Calculated properties

Task: estimate the DFT-PBEsol result for the (11-20) facet of AlB2P3 (P3m1, no. 156) (3.4 Å film).
Answer: ionization potential 5.68 eV

Task: estimate the PBE+D3(BJ) result for a sheet of SnPtS4 (C2/m, no. 12) (3 layers).
Answer: mean distance to the nearest neighbour 2.429 Å, height between the outermost atoms 13.68 Å and mean spacing of the layers 5.430 Å

Q: What does rVV10 give for W3MoS8 (P-6m2, no. 187)?
A: The calculated widest gap near the Fermi level is 0.809 eV and the calculated gap between filled and empty levels is 0.809 eV.
In experiments on Mo0.25W0.75S2 (alloy, P63/mmc), the band gap is 2.27 eV (1 layer, 300 K, scanning tunnelling spectroscopy).

Q: What does DFT (LDA) give for Ge2BiSb3Te8 (Pm) (remark: doubtful: it includes the strain energy of another functional's geometry)?
A: The energy of formation is -0.10 eV per atom.

Q: What does DFT-PBE give for K2H4PN (Pm, no. 6) (remark: doubtful)?
A: The hole mass (harmonic mean over directions) is 2.790 m_e.

Task: estimate the PET-OMAD-S (machine-learned potential) result for As substituting for Ge in Si2GeSn (P-4m2) (1 in 8).
Answer: substitution energy 0.40 eV

Task: estimate the DFT-PBEsol result for Vac(Ga)^{0} (site 1 of 6) in Ga6N3P2As (P1, no. 1) (24-atom cell).
Answer: mean outward shift of the defect site's first shell of neighbours -0.376 Å and largest shift of a host atom 0.486 Å

Task: estimate the DFT-r2SCAN result for the (11-20) facet of In2NAs (R3m, no. 160) (7.7 Å film) (remark: doubtful: it includes the strain energy of another functional's geometry).
Answer: surface energy 0.37 J/m²

Q: What does HSE06@PBE give for the (11-20) surface of 2H-LiNbS2 (P63/mmc) (6.7 Å film)?
A: The calculated band gap is 0.60 eV.

Q: What does DFT-PBEsol give for hcp Co (P63/mmc)?
A: The lattice constant a is 2.458 Å and the lattice constant c is 3.968 Å.
Measurements on Co (P63/mmc) find a = 2.51, c = 4.09 Å (hcp, 298 K).

Task: estimate the DFT-r2SCAN result for the (100) surface of In4GaBi5 (I-4m2) (4.8 Å film) (remark: doubtful: it includes the strain energy of another functional's geometry).
Answer: surface energy 0.28 J/m²

Q: What does DFT-PBE give for Heusler Co2MnGa (Fm-3m, no. 225)?
A: The lattice constant a is 5.730 Å.
Experimentally, it has a = 5.77 Å (L21 full Heusler, 300 K, powder XRD).

Q: What does DFT (LDA) give for the (11-20) surface of PdNiAl3 (P3m1) (8.1 Å film)?
A: The density of states within about 0.2 eV of the Fermi level is 0.387 states/eV per atom.

Task: estimate the DFT-PBEsol result for the (100) facet of thorium oxide sulfide (P4/nmm, no. 129) (9.8 Å film).
Answer: surface energy 1.20 J/m²

Task: estimate the PBEsol0 result for N(O) (site 4 of 4) in zinc metasilicate (Imm2, no. 44) (16.7% N) (remark: doubtful).
Answer: calculated widest gap near the Fermi level 2.572 eV

Q: What does PET-OMat-S (machine-learned potential) give for PtPd2NiSi2Ge2 (Pm, no. 6)?
A: The shear modulus (Hill average) is 51.82 GPa, the Young's modulus (Hill average) is 138.3 GPa, the highest zone-centre vibration of the computed cell is 344.9 cm⁻¹ and the energy of mixing from PtPd2NiGe4 and PtPd2NiSi4 in the Pm structure is 9.137 meV/atom.

Q: What does DFT-PBE give for KLiBiNbO6 (R3, no. 146)?
A: The density is 5.447 g/cm³, the mean distance to the nearest neighbour is 2.057 Å, the lattice constant a is 5.740 Å, the lattice constant c is 14.23 Å, the mean distance from Li to its 3 nearest neighbours is 2.039 Å and the mean distance from K to its 3 nearest neighbours is 2.636 Å.

Task: estimate the DFT-PBEsol result for the (10-10) facet of PbSn2SSe2 (P-3m1, no. 164) (3.6 Å film) (remark: doubtful: the gap is so narrow that the bands may be crossed or inverted).
Answer: calculated smallest direct gap 0.180 eV

Task: estimate the WC result for the (10-10) facet of zirconium(III) nitride (P6_3/mmc, no. 194) (5.5 Å film) (remark: doubtful: it includes the strain energy of another functional's geometry).
Answer: surface energy 2.40 J/m²

Task: estimate the DFT-PBE result for Vac(In)^{0} in In2AlAs3 (Cm, no. 8) (30-atom cell) (remark: doubtful: the moment doesn't fit the electron count, so bands are partly filled on this k-mesh).
Answer: calculated gap between filled and empty levels 0.000 eV

Task: estimate the SevenNet-0 (machine-learned potential) result for the (111) facet of fluorite-type nickel disilicide (6.2 Å film).
Answer: surface energy 0.82 J/m²

Q: What does DFT-PBE give for Vac(Sn)^{0} in SnSi3 (P-4m2, no. 115) (32-atom cell, Si-rich)?
A: The defect formation energy is 2.83 eV.

Q: What does DFT-r2SCAN give for P(Ge) (7-fold site) in TaBGe2 (P3m1, no. 156) (1 in 18)?
A: The lattice constant a is 3.774 Å, the lattice constant c is 5.522 Å, the mean distance from the doped site to its nearest neighbour is 2.020 Å and the change in volume per atom is -0.500 %.

Task: estimate the rev-vdW-DF2 result for the (11-20) facet of wurtzite indium monoantimonide (9.2 Å film).
Answer: ionization potential 4.92 eV
Measurements on InSb (F-43m) find an ionisation energy of 4.77 eV.

Task: estimate the DFT-PBE result for the (001) surface of Ag (Fm-3m) (8.1 Å film).
Answer: density of states within about 0.2 eV of the Fermi level 0.284 states/eV per atom

Q: What does DFT-PBE give for SnPb5O8 (P4_22_12, no. 94) (remark: doubtful: it includes the strain energy of another functional's geometry)?
A: The energy of formation is -1.12 eV per atom.

Task: estimate the DFT-PBE result for a sheet of W2SnMoS6Se2.
Answer: density of states within about 0.4 eV of the Fermi level 0.380 states/eV per atom and energy of mixing from WMoS3Se and WSnS3Se as such sheets 121.6 meV/atom

Task: estimate the HSE06@PBE result for a sheet of alpha-dibismuth triselenide (2 layers).
Answer: ionization potential 5.78 eV

Q: What does DFT (LDA) give for the (010) facet of In3Ga2P3As2 (Imm2, no. 44) (8.1 Å film)?
A: The ionization potential is 5.16 eV.

Q: What does DFT-PBEsol give for C(N)^{0} (site 2 of 5) in Hf2Zr4CN5 (P3m1, no. 156) (36-atom cell)?
A: The mean outward shift of the defect site's first shell of neighbours is -0.010 Å and the largest shift of a host atom is 0.024 Å.

Q: What does DFT-r2SCAN give for a neutral W vacancy in W2B (I4/mcm) (under -2% of biaxial strain in the (001) plane, 24-atom cell, B-rich)?
A: The defect formation energy is 2.05 eV.

Task: estimate the DFT-HSE06 result for BiSbSeTe2 (R3m, no. 160).
Answer: calculated smallest direct gap 0.472 eV